First-principles data

ordered Sn₀.₅Ge₀.₅O₂ (space group Pmn2₁), (100)-oriented surface, 4.6 Å thick
functional: DFT (PBE)
E_vac − E_VBM: 6.60 eV

TaNbO₅ (space group Pmn2₁), (100)-oriented surface, 9.6 Å thick
functional: hybrid DFT (HSE06)
E_vac − E_VBM: 7.29 eV

rock-salt CsCl, (001)-oriented surface, 10.3 Å thick
functional: DFT (PBEsol)
E_vac − E_VBM: 5.84 eV
lab value: CsCl (Pm-3m): ionisation energy 7.71 eV (photoelectric threshold)

InGaAlSb₃ (space group Imm2), (010)-oriented surface, 4.4 Å thick
functional: DFT-LDA
E_vac − E_VBM: 4.94 eV

PbF₂ (space group Fm-3m), (111)-oriented surface, 13.6 Å thick
functional: DFT-LDA
E_vac − E_VBM: 6.89 eV

In₂O₃ (space group C2/m), (100)-oriented surface, 11.6 Å thick
functional: PW91
E_vac − E_VBM: 6.40 eV
lab value: In2O3 (Ia-3): ionisation energy 8.15 eV

Cs₂YAgF₆ (space group Fm-3m), (110)-oriented surface, 10.0 Å thick
functional: DFT (r2SCAN)
E_vac − E_VBM: 6.01 eV

beta-Si₃N₄ (space group P6₃/m), (0001)-oriented surface, 5.9 Å thick
functional: PW91
E_vac − E_VBM: 6.22 eV

Sr₂PdO₃, (001) film, around 13 Å in thickness
functional: DFT (PBEsol)
E_vac − E_VBM: 2.86 eV

zinc-blende GaSb, (110)-oriented surface, 11.0 Å thick
functional: PBE+D3(BJ)
E_vac − E_VBM: 4.50 eV
lab value: ionisation energy 4.91 eV ((110) face)

YNbO4 (space group P21), (001) surface, 15.8 Å film
functional: DFT (PBE)
E_vac − E_VBM: 3.51 eV

RbFeMo₂O₈ (space group P-3m1), (10-10)-oriented surface, 14.6 Å thick
functional: PBEsol+U
remark: doubtful
E_vac − E_VBM: 5.24 eV

ordered In₀.₅Al₀.₅P (space group R3m), (11-20)-oriented surface, 8.0 Å thick
functional: DFT (PBE)
E_vac − E_VBM: 5.39 eV

SnSb2Te4, sheet
functional: DFT-LDA
E_vac − E_VBM: 5.06 eV

KNaTe (space group Pnma), (001)-oriented surface, 9.4 Å thick
functional: DFT (PBE)
E_vac − E_VBM: 3.48 eV

Mg3SSe2 (space group I-4m2), (100) surface, 4.1 Å film
functional: PBE+D3(BJ)
E_vac − E_VBM: 6.18 eV

monoclinic ZrO₂, (001)-oriented surface, 10.4 Å thick
functional: HSE06@PBE
E_vac − E_VBM: 8.25 eV

BN (space group Fmm2), sheet, 4 layers thick
functional: rev-vdW-DF2
E_vac − E_VBM: 5.86 eV

cubic CeO₂, (111)-oriented surface, 9.3 Å thick
functional: DFT (PBEsol)
E_vac − E_VBM: 6.32 eV
lab value: CeO2 (Fm-3m): ionisation energy 7.7 eV (film, (111) face, photoelectron spectroscopy)

Cd2SeTe (space group R3m), (11-20) surface, 9.1 Å film
functional: optB88-vdW
E_vac − E_VBM: 5.58 eV

Hf₂TiS₆ (space group C2/m), sheet, 2 layers thick
functional: r2SCAN+D3(BJ)
E_vac − E_VBM: 6.49 eV

ZrSSe (space group P3m1), sheet, 4 layers thick
functional: DFT-LDA
remark: doubtful
E_vac − E_VBM: 5.81 eV

ordered Ge₀.₅Si₀.₅O₂ (space group Pmn2₁), (100)-oriented surface, 8.4 Å thick
functional: HSE06@PBE
E_vac − E_VBM: 8.29 eV

CdInAlO₄ (space group R3m), (11-20)-oriented surface, 5.0 Å thick
functional: DFT (PBEsol)
E_vac − E_VBM: 5.53 eV

orthorhombic Sb2Se3 (space group Pnma), sheet, 1 layer
functional: rev-vdW-DF2
E_vac − E_VBM: 5.40 eV
lab value: Sb2Se3 (orthorhombic, Pbnm setting, Pnma): ionisation energy 5.13 eV ((100) face, XPS valence band edge and secondary electron cut-off)

Mo₃TeSe₅, sheet
functional: DFT (PBEsol)
remark: doubtful
E_vac − E_VBM: 5.42 eV

Si3C2Ge (space group C2), (100) surface, 5.0 Å film
functional: DFT (PBEsol)
E_vac − E_VBM: 4.35 eV

3R-WS₂, sheet, 2 layers thick
functional: PBE+D3(BJ)
remark: doubtful
E_vac − E_VBM: 5.20 eV
lab value: WS2 (R3m): ionisation energy 5.74 eV (film, 1 layer)

CdHgZnTe3 (space group Imm2), (100) surface, 4.5 Å film
functional: HSE06@PBE
E_vac − E_VBM: 5.59 eV

zinc-blende ZnS (space group F-43m), (110) surface, 5.8 Å film
functional: DFT (r2SCAN)
E_vac − E_VBM: 6.30 eV
lab value: ionisation energy 7.5 eV ((110) face, photoemission)

ordered GeS₀.₅Te₀.₅ (space group Cm), (010)-oriented surface, 6.0 Å thick
functional: DFT (PBEsol)
E_vac − E_VBM: 4.81 eV

ordered In₀.₅Ga₀.₅P₀.₅Sb₀.₅ (space group P3m1), (11-20)-oriented surface, 4.2 Å thick
functional: DFT (PBE)
E_vac − E_VBM: 5.23 eV